Task: estimate the r2SCAN meta-GGA result for a La-for-K substitution in orthorhombic KHg₂ (Imma, #74) (1 in 8).
Answer: cell length a 5.270 Å, b lattice parameter 7.980 Å, unit-cell edge length c 8.661 Å, average distance from the impurity site to the 16 nearest atoms 3.755 Å and lattice volume change on a per-atom basis -3.671 %

Q: What does DFT (PBEsol) give for rhombohedral ScTiN₂ (R3̄m, #166)?
A: The cell length a is 3.047 Å and the unit-cell edge length c is 15.05 Å.

Q: What does PBE+D3(BJ) give for a Sb-for-Bi substitution (site 2 of 3) in nevskite (BiSe) (4.17% Sb)?
A: The cell length a is 4.212 Å, the unit-cell edge length c is 22.53 Å, the average distance from the impurity site to the 6 nearest atoms is 2.923 Å and the lattice volume change on a per-atom basis is -0.417 %.

Task: estimate the r2SCAN+D3(BJ) result for a Sb-for-Se substitution (site 1 of 2) in trigonal Mo₂SSe₂Te (P3m1, #156) (1 in 8).
Answer: cell length a 3.346 Å, unit-cell edge length c 13.00 Å, average distance from the impurity site to the 3 nearest atoms 2.735 Å and lattice volume change on a per-atom basis 0.594 %

Q: What does DFT (PBEsol) give for a Cu-for-Zn substitution in wurtzite ZnSe (under +2% of biaxial strain in the (0001) plane, 5.56% Cu)?
A: The cell length a is 4.059 Å, the unit-cell edge length c is 6.444 Å, the average distance from the impurity site to the 4 nearest atoms is 2.410 Å and the lattice volume change on a per-atom basis is -0.340 %.

Q: What does DFT (PBE) give for CuAl2-type Ta₂Ni (I4/mcm, #140)?
A: The cell length a is 6.231 Å, the unit-cell edge length c is 4.863 Å, the density is 14.79 g/cm3, the avg. NN distance r_NN is 2.572 Å and the shortest interatomic distance is 2.432 Å.
In experiments on Ta2Ni (I4/mcm), a = 6.197, c = 4.86 Å (diffraction).

Q: What does r2SCAN meta-GGA give for Cd substituting for Zn (site 2 of 2) in MgZn3Te4 (Pmm2) (1 in 12)?
A: The cell length a is 4.395 Å, the b lattice parameter is 8.803 Å, the unit-cell edge length c is 6.251 Å, the average distance from the impurity site to the 4 nearest atoms is 2.809 Å and the lattice volume change on a per-atom basis is 1.348 %.

Q: What does r2SCAN meta-GGA give for monoclinic Cd₄Zn₄Se₃Te₅ (Pm, #6)?
A: The cell length a is 7.587 Å, the b lattice parameter is 4.358 Å, the unit-cell edge length c is 14.41 Å and the conventional unit-cell parameter β is 99.77 °.

Task: estimate the r2SCAN+D3(BJ) result for an In-for-Cd substitution in rhombohedral PbCdTe₂ (R3m, #160) (1 in 7).
Answer: cell length a 4.529 Å, unit-cell edge length c 25.67 Å, average distance from the impurity site to the 4 nearest atoms 2.878 Å and lattice volume change on a per-atom basis -0.745 %

Q: What does DFT (PBE) give for a C-for-N substitution (next to 4 Hf and 2 Ti) in tetragonal Hf₃TiN₄ (I4/mmm, #139) (1 in 16)?
A: The cell length a is 4.491 Å, the unit-cell edge length c is 8.992 Å, the average distance from the impurity site to the 6 nearest atoms is 2.212 Å and the lattice volume change on a per-atom basis is 0.458 %.

Q: What does DFT (PBEsol) give for a 2D form of Sb₂Se₃?
A: The cell length a is 3.995 Å and the vertical distance between the top and bottom atoms is 6.851 Å.

Task: estimate the DFT (PBEsol) result for a P-for-S substitution (site 2 of 2) in trigonal Zn₃S₂Se (P3m1, #156) (1 in 8).
Answer: cell length a 3.840 Å, unit-cell edge length c 9.495 Å, average distance from the impurity site to the 4 nearest atoms 2.295 Å and lattice volume change on a per-atom basis 0.012 %

Task: estimate the r2SCAN+D3(BJ) result for monoclinic W₂Mo₂S₅Se₃ (Cm, #8).
Answer: cell length a 12.76 Å, b lattice parameter 3.222 Å, unit-cell edge length c 11.14 Å, density 6.999 g/cm3, avg. NN distance r_NN 2.429 Å and conventional unit-cell parameter β 97.63 °

Q: What does DFT (PBE) give for SrCaH4 (Pmn21)?
A: The cell length a is 3.727 Å, the b lattice parameter is 6.137 Å, the unit-cell edge length c is 7.033 Å, the density is 2.720 g/cm3, the avg. NN distance r_NN is 2.359 Å and the shortest interatomic distance is 2.261 Å.

Q: What does DFT (PBE) give for an As-for-Se substitution (site 1 of 4) in triclinic Ga₂Se₂S (P1, #1) (8.33% As)?
A: The cell length a is 6.626 Å, the b lattice parameter is 6.700 Å, the unit-cell edge length c is 6.723 Å, the average distance from the impurity site to the 3 nearest atoms is 2.462 Å and the lattice volume change on a per-atom basis is -0.757 %.

Q: What does DFT (PBE) give for a Cd-for-Zn substitution (site 3 of 3) in monoclinic MgHg₂Zn₃S₆ (Cm, #8) (1 in 6)?
A: The cell length a is 20.95 Å, the b lattice parameter is 4.022 Å, the unit-cell edge length c is 6.605 Å, the average distance from the impurity site to the 4 nearest atoms is 2.532 Å and the lattice volume change on a per-atom basis is 2.192 %.

Task: estimate the r2SCAN meta-GGA result for cubic CsCdI₃ (Pm3̄m, #221).
Answer: cell length a 5.982 Å, density 4.856 g/cm3, avg. NN distance r_NN 3.239 Å and average nearest-neighbor distance around I (CN = 2) 2.991 Å

Q: What does PBE+D3(BJ) give for a Ge-for-Sb substitution (site 5 of 5) in trigonal BiSb₅Te₆ (P3m1, #156) (6.67% Ge)?
A: The cell length a is 4.287 Å, the unit-cell edge length c is 23.44 Å, the average distance from the impurity site to the 3 nearest atoms is 2.777 Å and the lattice volume change on a per-atom basis is -0.941 %.

Q: What does r2SCAN meta-GGA give for an O-for-N substitution in trigonal In₃NPAs (P3m1, #156) (11.1% O)?
A: The cell length a is 4.043 Å, the unit-cell edge length c is 9.852 Å, the average distance from the impurity site to the 4 nearest atoms is 2.534 Å and the lattice volume change on a per-atom basis is 1.414 %.

Task: estimate the DFT (PBEsol) result for hexagonal LaNi₄Ga (P6̄m2, #187).
Answer: cell length a 5.111 Å, unit-cell edge length c 3.827 Å, density 8.507 g/cm3, avg. NN distance r_NN 2.497 Å and average nearest-neighbor distance around Ga (CN = 6) 2.433 Å

Q: What does DFT (PBE) give for substitutional Rb in cubic K (Im3̄m, #229) (1 in 32)?
A: The cell length a is 5.252 Å, the average distance from the impurity site to the 8 nearest atoms is 4.608 Å and the lattice volume change on a per-atom basis is 0.761 %.

Task: estimate the PBE+D3(BJ) result for monoclinic As₂SSe₂ (Cm, #8).
Answer: cell length a 13.20 Å, b lattice parameter 3.698 Å, unit-cell edge length c 9.139 Å, density 5.091 g/cm3, avg. NN distance r_NN 2.460 Å and conventional unit-cell parameter β 96.20 °

Q: What does DFT (PBE) give for CsTiBr3 (P63/mmc)?
A: The cell length a is 7.976 Å, the unit-cell edge length c is 6.018 Å, the density is 4.212 g/cm3, the avg. NN distance r_NN is 2.913 Å and the average nearest-neighbor distance around Ti (CN = 8) is 2.763 Å.
As measured, CsTiBr3 (P63/mmc) has a = 7.64, c = 6.16 Å (hexagonal).

Q: What does DFT (PBEsol) give for orthorhombic CoNiGeSi (Pmm2, #25)?
A: The cell length a is 2.961 Å, the b lattice parameter is 3.352 Å, the unit-cell edge length c is 4.749 Å, the density is 7.692 g/cm3, the avg. NN distance r_NN is 2.350 Å and the shortest interatomic distance is 2.326 Å.